Computed values

formula & symmetry & experiment & method & remark & result \\
\hline
YBrF & P4/nmm, no. 129 & - & r2SCAN+rVV10 & - & formation energy -2.69 eV per atom \\
PdAuBi$_{2}$ & P-3m1, no. 164 & - & DFT (r2SCAN) & - & formation energy -0.18 eV per atom \\
Ba$_{3}$Ge$_{2}$S & Cmmm, no. 65 & - & DFT (r2SCAN) & - & volume 34.1 Å³ per atom \\
TmOBr & R-3m, no. 166 & - & hybrid DFT (HSE06) & 4f levels left out & calculated least direct gap 5.22 eV \\
gallium(III) arsenate & I-4, no. 82 & - & DFT (PBEsol) & - & magnetic moment 0.00 μB per atom \\
Tl$_{2}$HgGeTe$_{4}$ & I-42m, no. 121 & - & hybrid DFT (HSE06) & - & calculated band gap 0.41 eV \\
Cu$_{2}$AuNbSe$_{4}$ & P-42m, no. 111 & - & hybrid DFT (HSE06) & - & calculated band gap 1.82 eV \\
PbHfF$_{6}$ & Fm-3m, no. 225 & - & DFT (r2SCAN) & - & volume 22.2 Å³ per atom \\
BaMg$_{2}$RhH$_{8}$ & R-3m, no. 166 & - & r2SCAN+rVV10 & - & density 3.88 g/cm³; energy above competing phases 38 meV/atom; cohesive energy 2.96 eV/atom; states at Fermi level 0.16 per eV per atom \\
Rh₆PaAs₄ & P6̄m2, hexagonal & - & DFT (PBE) & - & magnetic moment 0.00 μB per atom \\
Ba$_{2}$LaTe$_{2}$I$_{3}$ & Pbam, no. 55 & - & DFT (r2SCAN) & - & magnetic moment 0.00 μB per atom \\
NaHoTi$_{2}$O$_{6}$ & Pmc2$_{1}$, no. 26 & - & r2SCAN, for one domain at 0 K & - & size of the longitudinal piezoelectric coefficient d along c 14.2 pC/N \\
KCuIn2S4 & I-4m2 & - & DFT (r2SCAN) & - & volume 23.8 Å³ per atom \\
MoRhSi & Pnma & - & DFT (r2SCAN) & - & largest atomic moment 0.52 μB; magnetisation 0.00 T; size of the spin polarisation at Fermi level 0.0 %; lead of parallel spins over the best other order -8 meV per magnetic atom \\
1T-tantalum carbosulfide & P-3m1, no. 164 & - & isotropic Eliashberg theory in PBEsol & - & superconducting temperature by isotropic Eliashberg theory 1.3 K \\
Lu2O2S & P-3m1 & - & DFT (r2SCAN) & - & volume 15.5 Å³ per atom \\
Rb$_{2}$CuVS$_{4}$ & Fddd, no. 70 & volume = 26.55 Å³/atom (293 K, diffraction) & r2SCAN+rVV10 & - & volume 25.9 Å³ per atom \\
AlOF & Pmn21 & - & DFT (r2SCAN) & - & calculated least direct gap 5.39 eV \\
In$_{6}$MoO$_{12}$ & R-3, no. 148 & - & DFT (r2SCAN) & - & formation energy -1.88 eV per atom \\
orthorhombic CsAgCl$_{2}$ & - & - & DFT (r2SCAN) & - & formation energy -1.47 eV per atom \\
Cs$_{2}$CuScI$_{6}$ & Fm-3m, no. 225 & - & r2SCAN+rVV10 & - & hole mass in the heaviest direction 0.97 mₑ; holes' distance to the next band at their edge 0.00 eV; electrons' least distance to the next band, among the states near their edge 0.04 eV; holes' least distance to the next band, among the states near their edge 0.00 eV; distance from the electrons' edge to the other spin's 0.00 eV; distance from the holes' edge to the other spin's 0.00 eV \\
Mg$_{6}$V$_{4}$As$_{2}$O$_{21}$ & C2, no. 5 & - & r2SCAN, of the electrons alone, at long wavelengths & - & refractive index 1.910; birefringence 0.173 \\
Mg$_{6}$TiAlB$_{4}$ & P-6m2, no. 187 & - & DFT (r2SCAN) & - & calculated band gap 0.00 eV \\
SbSeS & P3m1, no. 156 & - & DFT (r2SCAN) & - & density 4.91 g/cm³; cohesive energy 2.82 eV/atom; states at Fermi level 0.581 per eV per atom \\